DFT results

Calculations on TiBi2 (space group Fddd) with PBEsol yield a formation energy per atom of -0.22 eV atom⁻¹.

With r2SCAN, we obtain for Heusler InCu2Ti (space group Fm-3m, #225) an a-axis length of 6.205 Å. Experiment gives InCu2Ti (Fm-3m) a = 6.222 Å (diffraction).

With vdW-DF-C09, we obtain for rhenium at the tin position in pyrochlore La2Sn2O7 (1 of 8 replaced) a total spin magnetic moment of the cell of 3 Bohr magnetons and a maximum atom-resolved spin moment of 2.123 Bohr magnetons.

With r²SCAN+rVV10, we obtain for HfMnMgSe4 (space group Imma, #74) a maximum atom-resolved spin moment of 4.500 Bohr magnetons.

Calculations on Ba3FeSn2O9 (space group P-3m1) with r2SCAN yield a D(E) averaged from about 0.4 eV below to about 0.4 eV above E_F of 0.103 states/eV per atom, a spin polarization near the Fermi level of 91.77 % and a maximum atom-resolved spin moment of 3.461 Bohr magnetons.

With PET-MAD-S 1.6 (machine-learned potential), we obtain for SnHgPb2Te2Se2 (space group P2/m, #10) (remark: doubtful: the cell and its end members may not have kept one structure) an energy relative to the composition-weighted average of Pb2HgSnTe4 and Pb2HgSnSe4 in their P2/m forms of 8.080 meV/atom.

With r2SCAN, we obtain for the (010) Ga2Ag5Ba surface (space group Immm, #71) (7.5 Å thick film) a surface energy σ of 0.76 J/m^2.

Calculations on Ti3VN2 (space group Imma) with GFN1-xTB (tight binding) yield a highest Γ-point phonon frequency of the simulation cell of 517.5 1/cm and an energy relative to the composition-weighted average of Ti2N and V2N in their P42/mnm forms of -449.1 meV/atom.

Calculations on W4Te5S3 (space group Cm) with r2SCAN (remark: doubtful: it includes the strain energy of another functional's geometry) yield an energy relative to the composition-weighted average of WS2 and WTe2 in their P63/mmc forms of 33.22 meV/atom.

Calculations on Pt incorporated on the In sublattice (Pt(In)) in D022 InPd3 (substituted fraction x = 1/8) with BEEF-vdW yield a D(E) averaged from about 0.4 eV below to about 0.4 eV above E_F of 0.741 states/eV per atom.

With r²SCAN+D3(BJ)+SOC, we obtain for Sr incorporated on the Bi sublattice (Sr(Bi)) in Bi2O2Te (space group I4/mmm, #139) (substituted fraction x = 1/10) a theoretical largest E_g near the Fermi energy of 0.279 eV and a theoretical occupied-unoccupied gap of 0.000 eV.

With r2SCAN, we obtain for a neutral Hf-on-Ti antisite in Cr2TiHf2N5 (space group R-3m) (40-atom cell, from the pure elements) (remark: doubtful) an E_f of 0.27 eV.

Calculations on a neutral Pd vacancy (next to 4 Nb and 8 Pd) in NbPd6Cu (space group P4/mmm) (32-atom cell) with r2SCAN yield a D(E) averaged from about 0.4 eV below to about 0.4 eV above E_F of 0.671 states/eV per atom.

Calculations on a neutral vacant Ag site (Va(Ag)) (site 1 of 2) in Ag3Pt13 (space group P-6m2, #187) (48-atom supercell, Pt-rich conditions) with mBEEF (remark: doubtful: it includes the strain energy of another functional's geometry) yield an E_f of 1.41 eV.

Calculations on a neutral vacant Hf site (Va(Hf)) in Ir3HfCa2 (space group P63/mmc, #194) (36-atom supercell, elemental reference states) with HSE06 (remark: doubtful: it includes the strain energy of another functional's geometry) yield an E_f of 3.89 eV.

Calculations on Bi2AuAg7In4Sb2 (space group Cm, #8) with PET-OMAD-S (machine-learned potential) yield an isotropic shear modulus μ (Hill approximation) of 14.45 GPa, an E_VRH of 40.48 GPa, a highest Γ-point phonon frequency of the simulation cell of 146.8 1/cm, a ν_H of 0.401, a longitudinal wave speed c_L in a polycrystal of 2.958 km s⁻¹ and an aggregate shear-wave velocity V_S of 1.202 km s⁻¹.